DFT results

NbOF (P-1); r2SCAN; volume: 13.7 A^3/atom
cubic monocalcium silicate perovskite (Pm-3m); r2SCAN; volume: 9.1 A^3/atom; vs experimental value: CaSiO3 (P-1): volume 13.36 Å³/atom (diffraction)
Pt2SeO5 (P3m1); r2SCAN+rVV10; volume: 13.8 A^3/atom
SrCoO2F (P-1), spin polarization neglected; r2SCAN+U; volume: 12.8 A^3/atom
Cr2Se2IBr (Imm2); r2SCAN+rVV10; volume: 25.2 A^3/atom
CeNb2Sb4 (Pbcm); r2SCAN+rVV10; volume: 25.1 A^3/atom
AlGe5Bi2 (Pm); r2SCAN+rVV10; volume: 25.5 A^3/atom
Mn3CoP3 (Pnma); r2SCAN+rVV10; volume: 12.7 A^3/atom
ThZr3Ir4 (Pmm2); r2SCAN; volume: 19.8 A^3/atom
TiVO4 (Cmmm); r2SCAN+U; volume: 10.1 A^3/atom
SiNBr (Pbca); rev-vdW-DF2; volume: 19.1 A^3/atom
La7Ti4OsO21 (P-3c1); r2SCAN+U; volume: 12.5 A^3/atom
GeSbBr8 (C2), no spin; r2SCAN+rVV10; volume: 32.7 A^3/atom
MgInO2 (P3); r2SCAN; volume: 12.5 A^3/atom
NiCrF7 (I4/m); r2SCAN+U+rVV10; volume: 11.6 A^3/atom
YTi4N5 (P1); r2SCAN; volume: 10.8 A^3/atom
GeSb2Se7 (P21/c); r2SCAN+rVV10; volume: 28.7 A^3/atom
InCr2BS6 (Pnma); r2SCAN+rVV10; volume: 17.8 A^3/atom
PtSb2S4 (P21/m); r2SCAN+rVV10; volume: 22.6 A^3/atom
Pb3Se4 (P2); r2SCAN+rVV10; volume: 28.7 A^3/atom
Mg2Sc2Te5 (Cm); r2SCAN+rVV10; volume: 29.2 A^3/atom
Fe3PdSb4 (P63/mmc); PBEsol; volume: 17.6 A^3/atom
Ac2Mn3O9 (I23); r2SCAN; volume: 13.0 A^3/atom
TiMo3Sn2 (P-3m1); r2SCAN; volume: 17.2 A^3/atom
HoCdMnScO6 (P21/c); r2SCAN+U; volume: 11.2 A^3/atom
B2O2S (P1); r2SCAN; volume: 16.9 A^3/atom
CaBi2SnO8 (P2); r2SCAN; volume: 13.2 A^3/atom
Sb2Te3 (Pnma); r2SCAN+rVV10; volume: 33.7 A^3/atom; vs experimental value: Sb2Te3 (R-3m): volume 31.97 Å³/atom (302 K, diffraction)
P2Te3 (P2/m), spin polarization neglected; r2SCAN+rVV10; volume: 28.0 A^3/atom
BiB2Se6 (P-1); r2SCAN+rVV10; volume: 27.8 A^3/atom
NiTeSe5 (P-1); r2SCAN+rVV10; volume: 24.1 A^3/atom
Pd3InSi4 (Imm2); r2SCAN; volume: 18.3 A^3/atom